| Formula | Symmetry | System | Theory | Remark | Result | experiment |
|---|---|---|---|---|---|---|
| α-BaZrP2O8 | C2/m | F substituting for O (site 3 of 3), 1 in 24 | r2SCAN+D3(BJ) | - | net spin moment of the cell 1 μB; largest spin moment on one atom 0.437 μB | - |
| triclinic thallium antimony sulfide | - | - | r2SCAN | - | volume 27.9 Å³/atom | volume = 26.66 Å³/atom (diffraction) |
| CoI3 | C2/m | sheet, 3 layers | rVV10 | - | electron affinity 4.89 eV | - |
| tetragonal perovskite lead titanate | - | tantalum substitutional on lead (Ta_{Pb}), substitution level 1/8 | r2SCAN | doubtful: a label or description may not fit the structure that was computed | mean distance from the doped site to its 8 nearest neighbours 2.499 Å | - |